Compound, Symmetry, Case, lab value, Method, Remark, Result
β-copper(II) selenide, -, -, "formation enthalpy -36.8 kJ/mol (β, 298 K)", PET-OMAD-S (machine-learned potential), doubtful: it includes the strain energy of another functional's geometry, energy of formation -0.12 eV/atom
AlGa3As4, "P3m1, no. 156", -, "Ga0.75Al0.25As (alloy, F-43m): band gap 1.81 eV (film, 300 K, direct, reflectivity)", PBE0@PBE, -, computed band gap 2.04 eV
HfTaFe4, P63mc, -, -, DFT (PBE), -, energy of formation -0.25 eV/atom
NiPtSi2, "Pmc2_1, no. 26", uniaxial strain ∥ [010]: +2%, -, DFT (PBE), -, volume 13.9 Å³/atom
Pt3HfS8, "C2/m, no. 12", -, -, DFT (PBEsol), -, hole mass (harmonic mean over directions) 0.984 m_e
ScGaBAs3, "P6_3mc, no. 186", using the GaAlBAs3 cell parameters, -, DFT-LDA, -, density of states within about 0.4 eV of the Fermi level 0.487 states/eV per atom
α-cobalt, "P6_3/mmc, no. 194", "biaxial ε∥ = +1%, (0001) plane", unstrained Co (P63/mmc): saturation moment per atom 1.715 μB (extrapolated to 0 K), DFT (PBEsol), -, net moment 1.59 μB/atom
Ru2GeSi, "P2_1, no. 4", "biaxial ε∥ = +1.5%, (001) plane", -, DFT (PBEsol), -, volume 13.7 Å³/atom
Li2NiMn3O8, R-3m, -0.5% biaxial strain in the (0001) plane, "unstrained LiNi0.5Mn1.5O4 (cation-ordered cubic spinel, P4332): saturation moment per atom 0.4571 μB (powder, 2 K, VSM magnetization isotherm)", DFT (PBE), not the ground state, net moment 0.78 μB/atom
orthorhombic tridymite (silica), "C222_1, no. 20", -, -, DFT (PBEsol), doubtful, hole mass (harmonic mean over directions) 2.384 m_e
KLaO2, R-3m, +2.4% biaxial strain in the (10-10) plane, unstrained KLaO2 (R-3m): volume 18.49 Å³/atom (diffraction), DFT-LDA, -, volume 18.2 Å³/atom
Ti5Hf3N8, "P2/m, no. 10", "biaxial ε∥ = +3%, (001) plane", -, DFT-LDA, -, density of states within about 0.4 eV of the Fermi level 0.415 states/eV per atom